Simulation summary

With HSE06+SOC, we obtain for holes in the valence band of tetragonal niobium arsenide NbAs in I41md a Seebeck coefficient at 300 K and a carrier concentration of 1e+18 cm⁻³ of 1 uV/K, a Seebeck coefficient at 300 K and a carrier concentration of 1e+19 cm⁻³ of 19 uV/K, a Seebeck coefficient at 300 K and a carrier concentration of 1e+20 cm⁻³ of 70 uV/K and a Seebeck coefficient at 300 K and a carrier concentration of 1e+21 cm⁻³ of 30 uV/K. With r2SCAN, we obtain for defect spinel Ti3Zn2O8 (evaluated at temperature T = 600 K) a lattice contribution to the thermal conductivity of 4.1 W m⁻¹ K⁻¹, a κL (isotopically pure) of 4.1 W m⁻¹ K⁻¹, a lattice thermal conductivity at a grain size of 100 nm of 2.7 W m⁻¹ K⁻¹, a lattice thermal diffusivity αL of 1.2 mm²/s, a volumetric heat capacity at constant volume of 3.37 MJ/(m³ K) and a heat-capacity-weighted relative anharmonic linewidth (% of phonon frequency) of 6.0. Calculations on holes in the valence band of tetragonal niobium rhodium gallium antimonide Nb2Rh2GaSb in I-42d with HSE06+SOC yield a Seebeck coefficient at 900 K and a carrier concentration of 1e+18 cm⁻³ of 401 uV/K, a Seebeck coefficient at 900 K and a carrier concentration of 1e+19 cm⁻³ of 472 uV/K, a Seebeck coefficient at 900 K and a carrier concentration of 1e+20 cm⁻³ of 285 uV/K and a Seebeck coefficient at 900 K and a carrier concentration of 1e+21 cm⁻³ of 135 uV/K. Calculations on holes in the valence band of tetragonal Tb2O2Te in I4/mmm with HSE06 yield a Seebeck coefficient at 300 K and a carrier concentration of 1e+18 cm⁻³ of 614 uV/K, a Seebeck coefficient at 300 K and a carrier concentration of 1e+19 cm⁻³ of 416 uV/K, a Seebeck coefficient at 300 K and a carrier concentration of 1e+20 cm⁻³ of 221 uV/K and a Seebeck coefficient at 300 K and a carrier concentration of 1e+21 cm⁻³ of 55 uV/K. With r2SCAN, we obtain for pyrite-type SnN2 (remark: without LO-TO splitting) a highest optical phonon frequency at Γ of 880 1/cm. Calculations on orthorhombic cesium nickel palladium fluoride CsNiPdF5 in Imma with r²SCAN+U yield a specific isochoric heat capacity cv at T = 298 K of 0.439 J g⁻¹ K⁻¹. With r2SCAN, we obtain for orthorhombic MgSiAsP in I212121 a n (E ∥ a) of 2.839, a refractive index for light polarized along the b axis of 2.841 and an index of refraction for c-polarized light of 2.908. Calculations on Ga2Te5 in Cc with r²SCAN+rVV10 and r²SCAN (remark: signs depend on the cell's orientation) yield a piezoelectric matrix element d31 (strain-charge form) of 0.2 pC/N, a piezoelectric matrix element d32 (strain-charge form) of 0.6 pC/N, a piezoelectric matrix element d33 (strain-charge form) of -5.2 pC/N and a piezoelectric matrix element d35 (strain-charge form) of 0.0 pC/N. Calculations on trigonal MnPS3 in P-31m (evaluated at temperature T = 600 K) with r²SCAN+rVV10 yield a median heat-carrier MFP of 22 nm, a median vg (heat carriers) of 3.2 km s⁻¹ and a median relaxation time τ of the heat carriers of 6.3 ps. With r²SCAN+SOC, we obtain for holes in the valence band of cubic silver zinc fluoride AgZnF3 in Pm-3m a (PF/τ)_max (300 K) of 39 ×10¹⁰ W/(m K² s), a (PF/τ)_max (600 K) of 64 ×10¹⁰ W/(m K² s) and a (PF/τ)_max (900 K) of 73 ×10¹⁰ W/(m K² s). With r²SCAN+U, we obtain for trigonal nickel uranium oxide NiU2O6 in P321 (evaluated at temperature T = 600 K) an a-axis lattice thermal conductivity of a single 100 nm grain of 2.1 W m⁻¹ K⁻¹, a grain-interior phonon thermal conductivity parallel to b at 100 nm grain size of 2.1 W m⁻¹ K⁻¹ and an intragrain lattice thermal conductivity along c for a grain size of 100 nm of 3.0 W m⁻¹ K⁻¹. Calculations on holes in the valence band of triclinic C16H14CdN6S4 in P-1 with r²SCAN+SOC (remark: The holes are so heavy that they may hop rather than move in bands, which the calculation assumes) yield a Seebeck coefficient at 900 K and a carrier concentration of 1e+18 cm⁻³ of 811 uV/K, a Seebeck coefficient at 900 K and a carrier concentration of 1e+19 cm⁻³ of 612 uV/K, a Seebeck coefficient at 900 K and a carrier concentration of 1e+20 cm⁻³ of 414 uV/K and a Seebeck coefficient at 900 K and a carrier concentration of 1e+21 cm⁻³ of 214 uV/K. Calculations on cubic nickel titanium oxide Ni2TiO4 in Fd-3m with r²SCAN+U yield an E_above_hull of 3 meV atom⁻¹ and a theoretical density of 5.23 g/cm3. With r2SCAN, we obtain for cubic barium palladium zirconium oxide Ba2PdZrO6 in Fm-3m a Ba-projected mean phonon frequency of 112 1/cm, a Pd-projected mean phonon frequency of 266 1/cm, a Zr-projected mean phonon frequency of 227 1/cm and an O-projected mean phonon frequency of 393 1/cm. With HSE06+SOC, we obtain for conduction electrons in tetragonal barium strontium titanium oxide Ba7SrTi8O24 in I4mm a Seebeck coefficient at 900 K and a carrier concentration of 1e+18 cm⁻³ of -665 uV/K, a Seebeck coefficient at 900 K and a carrier concentration of 1e+19 cm⁻³ of -467 uV/K, a Seebeck coefficient at 900 K and a carrier concentration of 1e+20 cm⁻³ of -272 uV/K and a Seebeck coefficient at 900 K and a carrier concentration of 1e+21 cm⁻³ of -99 uV/K. Calculations on α-AlF3 with r2SCAN yield an average linear thermal expansion coefficient at 300 K of 18.8 ×10⁻⁶ K⁻¹, a full-QHA average linear expansion coefficient α at 300 K of 19.9 ×10⁻⁶ K⁻¹, a Grüneisen parameter γ at 300 K of 0.72, a thermal pressure coefficient γV at 300 K of 2.0 MPa/K, a volumetric expansion from zero-point vibrations relative to the static lattice of 1.49 % of volume and a volume V at T = 300 K of 11.01 Å³ per atom. Measurements on AlF3 (R-3c) find a volume of 10.92 Å³/atom (diffraction).